Computed values

formula & symmetry & case & observed & theory & remark & result \\
\hline
La2TiBiO6 & R3 & - & - & HSE06 hybrid DFT & - & maximum spin magnetic moment on a single atom 0.117 Bohr magnetons \\
rhombohedral MgO$_2$Pt & R-3m & - & - & SevenNet-0 (machine-learned potential) & - & B$_0$ 92 GPa \\
monoclinic Cr$_3$Se$_4$ & C2/m & cell parameters taken from Ni$_3$Se$_4$ & - & GGA-PBE & - & magnetization M 1.1 Bohr magnetons per atom \\
tetragonal BiNaO$_6$Ti$_2$ & P4/mmm & - & - & GGA-PBEsol & doubtful & electron effective mass 0.67 m₀ \\
CoSbO4 & I-4m2 & +0.8% biaxial strain in the (100) plane & - & GGA-PBEsol & doubtful & magnetization M 0.2 Bohr magnetons per atom \\
half-Heusler GeNiTi & F-43m & - & GeNiTi (NiTiSi type, Pnma): density 7.11 g/cm³ (293 K, X-ray density, X-ray diffraction) & GGA-PBEsol & - & length of lattice vector a 5.592 angstrom; density 6.808 g/cm³; mean distance to the closest neighbouring atom 2.421 angstrom \\
monoclinic PtTaTe$_4$ & P2/m & - & - & PBE+D3(BJ) & - & atomic volume 26 Å3/atom \\
4H diamond (C) & P6$_3$/mmc & - & C (cubic, Fd-3m): bulk modulus 442 GPa (298 K) & CHGNet 0.3.0 (machine-learned potential) & - & B$_0$ 341 GPa \\
rhombohedral Co$_2$Fe$_2$Ni & R3m & cell parameters taken from Fe$_2$Co$_2$Pt & - & GGA-PBEsol & - & density of states within about 0.2 eV of the Fermi energy 1.092 states/eV per atom; degree of spin polarisation around E$_F$ -70.16 %; maximum spin magnetic moment on a single atom 2.633 Bohr magnetons \\
MgO & - & pressure: 1.5 GPa & - & TPSS & - & electron effective mass 0.36 m₀ \\
8H-SZn & - & initial structure: P63mc, variant 1 & SZn (F-43m): formation enthalpy -206.1 kJ/mol, or -1.068 eV/atom & PBE+D3(BJ) & doubtful: it includes the strain energy of another functional's geometry & heat of formation -0.9 eV/atom \\
tetragonal Mn & I4/mmm & - & - & DFT-LDA & - & magnetization M 0.0 Bohr magnetons per atom \\